[BLYP] BaHfSi3O9 in P-6c2, No. 188: calculated direct band gap = 4.897 eV
[GGA-PBE] In3GaN3As in P3m1, -1% biaxial strain in the (11-20) plane: energy relative to the unstrained structure = 1.574 meV/atom, average in-plane stress (tensile positive) = -1.565 GPa
[HSE06@PBE] BiSb3SeTe5 in Cm, -1.2% biaxial strain in the (100) plane (remark: doubtful: the gap is so narrow that the bands may be crossed or inverted): calculated Eg = 0.10 eV
[GGA-PBE] SrIn2P2 in P63/mmc, No. 194, [0001] axis strained by +3%, remaining dimensions unchanged: calculated Eg = 0.44 eV
[GGA-PBE] K3Mo2Cl9 in P63/mmc, +2.4% biaxial strain in the (0001) plane: net magnetic moment μ = 0.29 μ_B/atom
[revPBE+D3(BJ)] MgGeO3 in P4mm, at 1 GPa (remark: doubtful): mh* (harmonic average over directions) = 1.181 m0
[RPBE] Lu4AlNbO10 in Cc, No. 9, -3.6% biaxial strain parallel to (100): calculated direct band gap = 3.577 eV
[r²SCAN] GeSi4C5 in Cm, at 12 GPa (remark: doubtful): electron effective mass m* = 0.29 m0
[PET-OMat-S (machine-learned potential)] Ruddlesden-Popper Ba2PbO4 in I4/mmm, at 5 GPa: wavenumber of the lowest-lying optical phonon at the Brillouin zone centre (negative if imaginary) = 85.14 1/cm
[GGA-PBEsol] MgTe (magnesium telluride) in F-43m, No. 216: calculated direct band gap = 2.365 eV; vs experiment: band gap 3.5 eV (quoted in the Experimental column of Table 1)
[GGA-PBEsol] Na2TaNbO6 in R3, No. 146, pressure: 4 GPa: mean atomic volume = 11.5 Å³ per atom
[PET-OMAD-S (machine-learned potential)] ZrW5N6 in P-31m, No. 162, ε_[1-100] = -0.5%, uniaxial: mean atomic volume = 10.2 Å³ per atom
[SevenNet-0 (machine-learned potential)] WTiO4 in Cmmm, No. 65, under biaxial strain of -4.5% in the (100) plane, other dimensions fixed (remark: doubtful: it relaxed to a cell whose proportions differ from the given one's by over 8%): energy relative to the unstrained structure = 86.85 meV/atom, average in-plane stress (tensile positive) = -29.81 GPa
[PBE+D3(BJ)] Sn2S3Se in P3m1, No. 156, pressure: 1.5 GPa (remark: doubtful): N(E) within ~0.2 eV of EF = 0.358 states/eV per atom
[DFT-LDA] W2GeSi3 in I41md, No. 109, ε_[001] = -1%, uniaxial: calculated Eg = 0.00 eV
[Stillinger-Weber (force field)] WSeTe, freestanding sheet, biaxially strained in plane by +1.5% (remark: without LO-TO splitting): maximum zone-center phonon frequency (no LO-TO splitting) = 343 1/cm